How well do first-principles methods describe α-GeTe (R3m)?

### Density
| source | value | notes |
|---|---|---|
| r2SCAN+rVV10 | 6.12 g/cm³ | calculated |
| GGA-PBE | 5.914 g/cm³ | calculated |
| optB86b-vdW | 6.07 g/cm³ | calculated |
| rVV10 | 5.663 g/cm³ | calculated |
| r²SCAN | 5.955 g/cm³ | calculated |
| vdW-DF3-opt2 | 6.07 g/cm³ | calculated |
| vdW-DF-cx | 6.25 g/cm³ | calculated |
| LDA | 6.5 g/cm³ | calculated |
| HSE06 | 6.028 g/cm³ | calculated |
| r2SCANh | 5.92 g/cm³ | calculated |
| optB88-vdW | 5.85 g/cm³ | calculated |
| rev-vdW-DF2 | 6.03 g/cm³ | calculated |
| r2SCAN+D4 | 5.94 g/cm³ | calculated |
| GGA-PBEsol | 6.357 g/cm³ | calculated |
| experiment | 6.2 g/cm³ | - |

### Highest zone-center phonon (calculated without LO-TO splitting)
| source | value | notes |
|---|---|---|
| PET-OMat-S (machine-learned potential) | 147.1 cm⁻¹ | calculated |
| GGA-PBEsol | 122.2 cm⁻¹ | calculated |
| GGA-PBE | 137.6 cm⁻¹ | calculated |
| LDA | 128.9 cm⁻¹ | calculated |
| PET-OMAD-S (machine-learned potential) | 107.5 cm⁻¹ | calculated |
| HSE06 | 156.4 cm⁻¹ | calculated |
| HISS+SOC | 172.4 cm⁻¹ | calculated |
| r²SCAN | 156.9 cm⁻¹ | calculated |
| rev-vdW-DF2 | 132.7 cm⁻¹ | calculated |
| AM05 | 122.7 cm⁻¹ | calculated |
| CHGNet 0.3.0 (machine-learned potential) | 46.56 cm⁻¹ | calculated |
| WC | 122.9 cm⁻¹ | calculated |
| RPBE | 148.5 cm⁻¹ | calculated |
| rSCAN | 160.9 cm⁻¹ | calculated |
| experiment | 127 cm⁻¹ | rhombohedral ferroelectric, Raman scattering |

### Formation energy
| source | value | notes |
|---|---|---|
| r2SCAN+rVV10, corrected for spin-orbit coupling | -0.038 eV/atom | calculated |
| r²SCAN | -0.031 eV/atom | calculated |
| r2SCAN, corrected for spin-orbit coupling | -0.023 eV/atom | calculated |
| optB88-vdW | -0.109 eV/atom | calculated |
| HSE06 | -0.054 eV/atom | calculated |
| LDA | -0.089 eV/atom | calculated |
| GGA-PBEsol | -0.105 eV/atom | calculated |
| the RPA on formation and cohesion (on PBEsol's orbitals) | -0.04 eV/atom | calculated |
| PET-OMat-S (machine-learned potential) | -0.104 eV/atom | calculated |
| vdW-DF2 | -0.156 eV/atom | calculated |
| PBE0 | -0.046 eV/atom | calculated |
| WC | -0.122 eV/atom | calculated |
| GGA-PBE | -0.097 eV/atom | calculated |
| PET-MAD-S 1.6 (machine-learned potential) | -0.041 eV/atom | calculated |
| experiment | -7.8 kcal/mol, or -0.169 eV/atom | formation enthalpy, 298 K |
| experiment | -33.5 kJ/mol, or -0.174 eV/atom | formation enthalpy |
| experiment | -33.4 kJ/mol, or -0.173 eV/atom | formation enthalpy, 298 K |
| experiment | -49.6 kJ/mol, or -0.257 eV per atom | formation enthalpy, at 298 K |